{"compound": "ordered HgSe₀.₄Te₀.₆", "space_group": "#5", "system": "(100) surface, t_film = 10.3 Å", "method": "DFT-PBE", "remark": "doubtful: the cells may differ in a second way, such as a distortion that only some of them made, so their differences needn't come from the stated change", "valence band maximum below the vacuum level [eV]": 5.5}
{"compound": "ZnSnSb₂", "space_group": "#122", "system": "(110) surface, t_film = 4.5 Å", "method": "PET-OMat-S+D3(BJ) (machine-learned potential)", "specific surface energy [J m⁻²]": 0.6}
{"compound": "HfSiO₄", "space_group": "#65", "system": "point defect P_O (next to 1 Si), dopant: P, 12.5%", "method": "HSE06+D3(BJ)-ATM", "computed occupied-unoccupied gap [eV]": 0.755, "total spin moment per cell [μB]": 1, "maximum local spin moment [μB]": 0.353}
{"compound": "CdMgSSe", "space_group": "P3m1", "system": "Ag substituting for Cd, 1 in 9", "method": "DFT-PBEsol", "remark": "doubtful", "total spin moment per cell [μB]": 0.269, "maximum local spin moment [μB]": 0.051}
{"compound": "In2AsN", "space_group": "P-4m2", "method": "DFT-r2SCAN", "remark": "doubtful", "DOS within ~0.4 eV of EF [states/eV per atom]": 0.113}
{"compound": "InGaBi2", "space_group": "P-4m2", "system": "(001) surface, 4.8 Å film", "method": "PBE+D3(BJ)", "remark": "doubtful", "DOS within ~0.2 eV of EF [states/eV per atom]": 0.283}
{"compound": "PbSiGe₂", "space_group": "#115", "system": "point defect Sb_Si, 1 of 8 replaced", "method": "DFT-r2SCAN", "remark": "doubtful: it includes the strain energy of another functional's geometry", "energy of substitution [eV]": 0.4}
{"compound": "ordered Zr₀.₅Ti₀.₅Si₂", "space_group": "#38", "system": "(010) surface, t_film = 7.2 Å", "method": "MACE-MPA-0 (machine-learned potential)", "specific surface energy [J m⁻²]": 2.0}
{"compound": "ordered PbS₀.₂₅Se₀.₇₅", "space_group": "#123", "system": "(110) surface, t_film = 6.0 Å", "method": "DFT-PBEsol", "electron affinity (EA) [eV]": 3.1}
{"compound": "WMoN2", "space_group": "P3m1", "system": "Nb substituting for W (site 2 of 2), 1 in 8", "method": "MACE-MPA-0 (machine-learned potential)", "remark": "doubtful", "energy of substitution [eV]": -1.4}
{"compound": "LaIrSi₃", "space_group": "#107", "method": "DFT-r2SCAN", "cell length a [angstrom]": 4.287, "c [angstrom]": 9.875, "lab value": "a = 4.282, c = 9.839 Å"}
{"compound": "MgAl₂N₂", "space_group": "#166", "system": "(112̄0) surface, t_film = 9.1 Å", "method": "DFT-HSE06", "computed smallest direct gap [eV]": 1.724}
{"compound": "ordered Al₁.₅Ga₀.₅O₃", "space_group": "#148", "method": "DFT-PBEsol", "volume [Å³/atom]": 9}
{"compound": "Hf2TiNbN4", "space_group": "Pmmm", "system": "neutral Ti-on-Nb antisite, 32-atom cell, from the pure elements", "method": "DFT-PBEsol", "defect formation energy [eV]": -1.3}
{"compound": "Ga₆BiPO₁₄", "space_group": "#160", "method": "GFN1-xTB (tight binding)", "volume [Å³/atom]": 12}
{"compound": "Cs₃HF₂", "space_group": "#71", "method": "SCAN", "remark": "doubtful: it includes the strain energy of another functional's geometry", "formation energy from the elements [eV per atom]": -2.0}
{"compound": "rock-salt InN", "space_group": "Fm-3m", "system": "(001) surface, 9.3 Å film", "method": "DFT-PBEsol", "specific surface energy [J m⁻²]": 0.9}
{"compound": "ordered SnS₀.₅Se₀.₅", "space_group": "#38", "system": "nanosheet, thickness of 2 layers", "method": "DFT-PBEsol", "remark": "doubtful", "electron affinity (EA) [eV]": 3.7}
{"compound": "InTe", "space_group": "#160", "method": "PBE+D3(BJ)", "remark": "doubtful: the gap is so narrow that the bands may be inverted", "mh* (harmonic average over directions) [m0]": 0.071, "lab value": "InTe (tetragonal, I4/mcm): hole mass = 0.26 m_e"}
{"compound": "B2 WMo", "space_group": "Pm-3m", "system": "(110) surface, 4.4 Å film", "method": "DFT (LDA)", "E_vac − EF [eV]": 5.0}
{"compound": "Ga5P2As2Sb", "space_group": "R3m", "system": "(11-20) surface, 4.1 Å film", "method": "DFT-PBE", "electron affinity (EA) [eV]": 3.7}
{"compound": "ordered Mg₃As₁.₅P₀.₅", "space_group": "#166", "method": "DFT-PBEsol", "cell length a [angstrom]": 8.592, "c [angstrom]": 10.73, "volumetric mass density [g/cc]": 2.915, "mean nearest-neighbour (NN) spacing [angstrom]": 2.615, "mean P–neighbor distance (6 nearest neighbors) [angstrom]": 2.598}
{"compound": "PtPdSi", "space_group": "#189", "system": "(101̄0) surface, t_film = 22.4 Å", "method": "PET-OMat-S (machine-learned potential)", "specific surface energy [J m⁻²]": 1.5}
{"compound": "ordered W₀.₅Mo₀.₅Te₂", "space_group": "#8", "method": "DFT (LDA)", "mh* (harmonic average over directions) [m0]": 1.454}
{"compound": "In₄TeSe₂S", "system": "nanosheet", "method": "DFT-PBE", "remark": "doubtful", "valence band maximum below the vacuum level [eV]": 5.9}
{"compound": "spinel MgRh₂O₄", "system": "point defect Sb_Mg, 1 of 4 replaced", "method": "DFT-PBE", "remark": "doubtful: it includes the strain energy of another functional's geometry", "energy of substitution [eV]": 5.1}
{"compound": "Al3PN2", "space_group": "Cmc21", "method": "MACE-MPA-0 (machine-learned potential)", "volume [Å³/atom]": 13}
{"compound": "WS₂", "system": "point defect Sb_S in a sheet, at an equibiaxial in-plane strain of -2%, 1 of every 24 replaced", "method": "revPBE", "remark": "doubtful", "E_vac − EF [eV]": 5.3}
{"compound": "SrSnS₃", "space_group": "#62", "system": "(010) surface, t_film = 5.8 Å", "method": "DFT-r2SCAN", "electron affinity (EA) [eV]": 4.4}
{"compound": "cubic perovskite SrSnO₃", "method": "DFT-PBEsol", "volume [Å³/atom]": 13, "lab value": "SrSnO3 (Pnma): volume = 13.07 Å³/atom (diffraction)"}
{"compound": "ordered Zr₀.₅Ti₀.₅Si", "space_group": "#31", "system": "(100) surface, t_film = 5.6 Å", "method": "DFT-PBEsol", "remark": "doubtful: it includes the strain energy of another functional's geometry", "specific surface energy [J m⁻²]": 2.1}
{"compound": "Ni₄AgCuSn₂", "space_group": "#123", "method": "DFT-PBEsol", "cell length a [angstrom]": 4.161, "c [angstrom]": 6.226, "volumetric mass density [g/cc]": 9.916, "mean nearest-neighbour (NN) spacing [angstrom]": 2.573, "mean Sn–neighbor distance (8 nearest neighbors) [angstrom]": 2.599}